Compound & Symmetry & System & expt. & Method & Remark & Result \\
\hline
SbPTe3 & C2/m & - & - & r2SCAN+rVV10 & - & computed band gap 0.00 eV \\
Co5Fe & Cmmm & - & - & OFR2 & - & density of states within about 0.2 eV of the Fermi level 0.853 states/eV per atom; spin polarisation near the Fermi level -67.14 %; largest spin moment on one atom 2.728 μB \\
ordered MoSe0.25Te1.75 & P3m1 & - & - & r2SCAN+rVV10 & - & lattice constant a 3.515 Å; lattice constant c 28.13 Å; density 7.479 g/cm³; mean distance to the nearest neighbour 2.694 Å; shortest distance from Te to its first shell of neighbours 2.717 Å; longest distance from Te to its first shell of neighbours 2.726 Å \\
Cd2GaBiO6 & R3 & - & - & WC & - & volume 12.3 Å³/atom \\
RbIBr6 & R-3m & - & - & LAK & doubtful: it relaxed to a cell whose proportions differ from the given one's by over 8% & hole mass (harmonic mean over directions) 0.193 m_e; median energy of the optical transitions 1.728 eV \\
KCaPO4 & P21/c & - & - & SG4 & doubtful & hole mass (harmonic mean over directions) 7.714 m_e \\
V2TiZr2N5 & R3m & uniaxial [0001] strain of +1.5% & - & PET-OMat-S (machine-learned potential) & - & volume 10.4 Å³/atom \\
InGa3NSb3 & P3m1 & - & - & r2SCAN meta-GGA & - & density of states within about 0.2 eV of the Fermi level 0.197 states/eV per atom \\
CuZnO2 & Pmmn & - & - & DFT-LDA & doubtful: it includes the strain energy of another functional's geometry & formation energy -1.06 eV/atom \\
Cs2SiF6 & Fm-3m & same cell size and shape as Cs2GeF6 & unstrained Cs2SiF6 (Fm-3m): highest zone-centre phonon = 723 cm⁻¹ (powder, infrared absorption in Nujol mull) & DFT (PBEsol) & without LO-TO splitting & highest zone-center phonon frequency 700 cm-1 \\
ScO2 & C2/m & +2.4% equibiaxial strain in (001), other strain components zero & - & HSE12 & - & computed smallest direct gap 5.875 eV; hole mass (harmonic mean over directions) 1.929 m_e; energy relative to the unstrained cell 16.26 meV/atom; mean in-plane stress, positive in tension 9.799 GPa \\
Mg4CuPdGe2 & P-6m2 & - & - & r2SCAN meta-GGA & - & computed band gap 0.00 eV \\
HfTiGe & P-62m & - & - & r2SCAN meta-GGA & - & lattice constant a 7.047 Å; lattice constant c 3.688 Å; density 9.390 g/cm³; mean distance to the nearest neighbour 2.674 Å; shortest distance from Ti to its first shell of neighbours 2.551 Å; longest distance from Ti to its first shell of neighbours 2.691 Å \\
double perovskite Ba2YNbO6 & - & uniaxial [111] strain of -0.5% & unstrained Ba2YNbO6 (Fm-3m): static permittivity = 29 (ceramic, 300 K, at 4.9 GHz) & DFT (PBEsol) & - & static dielectric constant 79.8 \\
WHfSiGe3 & C2 & - & - & PET-OMat-S (machine-learned potential) & - & lowest optical phonon at the zone centre (negative if imaginary) 90.86 cm⁻¹ \\
KS3 & C2 & - & - & MACE-MPA-0+D3(BJ) (machine-learned potential) & - & formation energy -0.63 eV/atom \\
AlB5N5As & P-6m2 & - & - & r2SCAN+D3(BJ) & - & reflectance at 589 nm 18.21 %; refractive index at 589 nm 2.363; extinction coefficient at 589 nm 0.496; refractive index at 193 nm 1.753; extinction coefficient at 193 nm 0.657 \\
TaCo2Al & Fm-3m & +2% equibiaxial strain in (110), other strain components zero & - & PBEsol+DMFT & - & largest lasting moment of a d shell in the paramagnet 0.517 μB; largest instantaneous moment of a d shell 1.469 μB; mass enhancement of the quasiparticles 1.940 \\
RhAs & P63/mmc & - & - & DFT-LDA & - & formation energy -0.40 eV/atom \\
NiCu9 & Cm & -3% [001] uniaxial strain, lateral dimensions fixed & - & r2SCAN meta-GGA & - & density of states within about 0.2 eV of the Fermi level 0.353 states/eV per atom; energy relative to the unstrained cell 8.534 meV/atom; uniaxial stress, positive in tension -7.684 GPa \\
Pb2SnZnS4 & Pm & at 8 GPa & - & DFT-LDA & - & hole mass (harmonic mean over directions) 0.388 m_e \\
Pd2AuBi4 & R-3m & - & - & DFT (PBEsol) & - & density of states within about 0.2 eV of the Fermi level 0.391 states/eV per atom \\
Ag2Te & Cmcm & - & Ag2Te (monoclinic beta-Ag2Te, P21/c): bulk modulus = 66.48 GPa (powder, 300 K, high-pressure XRD) & DFT (PBEsol) & - & bulk modulus 31 GPa \\
CdTiN2 & Pna21 & - & - & PET-OMat-S (machine-learned potential) & - & volume 14.3 Å³/atom \\